Calculated properties

Crystal & Space group & System & Functional & Result & experiment \\
\hline
orthorhombic GeSn$_3$O$_8$ & Cmmm & - & rigid-ion Morse (force field) & volume 11.3 Å³/atom & - \\
monoclinic Fe$_2$Ni & C2/m & - & PBEsol & lattice constant a 12.93 Å; lattice constant b 2.447 Å; lattice constant c 4.339 Å; density 8.688 g/cm³; mean distance to the nearest neighbour 2.447 Å; β of the conventional cell 108.4 ° & - \\
wurtzite BN & - & +2.4% strain applied along the [1-100] axis & PBE & volume 6.1 Å³/atom & unstrained BN (F-43m): volume = 5.91 Å³/atom (diffraction) \\
monoclinic ZnGeO$_2$ & Cm & - & r2SCAN & calculated smallest direct gap 2.605 eV & - \\